Calculated properties

crystal & symmetry & functional & result & observed \\
\hline
zinc tungstate (ZnWO$_4$) & P2/c & rVV10 & lattice parameter a 4.724 angstrom; b-axis length 5.812 angstrom; unit cell dimension c 4.991 angstrom; interaxial angle β 90.55 degrees & a = 4.68, b = 5.712, c = 4.933 Å (wolframite, powder x-ray diffraction, on the paper's own axes) \\
titanium mononitride (TiN) & - & r2SCAN+D3 & lattice parameter a 4.214 angstrom & a = 4.238 Å (rocksalt) \\
D024 TiNi$_3$ & - & RPBE & lattice parameter a 5.153 angstrom; unit cell dimension c 8.405 angstrom & a = 5.093, c = 8.32 Å (DO24) \\
Co2SiO4 & Pnma & revTPSS & lattice parameter a 10.230 angstrom; b-axis length 5.961 angstrom; unit cell dimension c 4.815 angstrom & a = 10.287, b = 5.989, c = 4.778 Å (55 K, diffraction, on the paper's own axes) \\
SrHI$_3$O$_9$ & P2$_1$/c & r2SCANh & lattice parameter a 7.067 angstrom; b-axis length 16.074 angstrom; unit cell dimension c 7.376 angstrom; interaxial angle β 93.12 degrees & - \\
iridarsenite (iridium diarsenide) & - & r2SCAN+rVV10 & lattice parameter a 6.071 angstrom; b-axis length 6.082 angstrom; unit cell dimension c 6.172 angstrom; interaxial angle β 112.98 degrees & a = 6.055, b = 6.072, c = 6.159 Å (powder, on the paper's own axes) \\
Na2SO3 & P-3 & vdW-DF-cx & lattice parameter a 5.502 angstrom; unit cell dimension c 6.119 angstrom & a = 5.451, c = 6.152 Å (hexagonal) \\
minium (lead tetroxide) & - & r2SCANh & lattice parameter a 8.893 angstrom; unit cell dimension c 6.588 angstrom & a = 8.806, c = 6.564 Å (tetragonal) \\
CsDyCdSe$_3$ & Cmcm & LAK & lattice parameter a 4.332 angstrom; b-axis length 16.155 angstrom; unit cell dimension c 11.302 angstrom & a = 4.242, b = 15.827, c = 11.083 Å (153 K, diffraction, on the paper's own axes) \\
BaSnS$_2$ & P2$_1$/c & DFT-HSE06 & lattice parameter a 6.125 angstrom; b-axis length 12.358 angstrom; unit cell dimension c 6.300 angstrom; interaxial angle β 95.35 degrees & a = 6.092, b = 12.162, c = 6.246 Å (monoclinic, P21/c setting, powder XRD, on the paper's own axes) \\
C15 LaPt$_2$ & - & LAK & lattice parameter a 7.948 angstrom & a = 7.774 Å (diffraction) \\
Ti3GeC2 & P63/mmc & r2SCANh & lattice parameter a 3.082 angstrom; unit cell dimension c 17.761 angstrom & a = 3.084, c = 17.8 Å (powder, energy-dispersive XRD) \\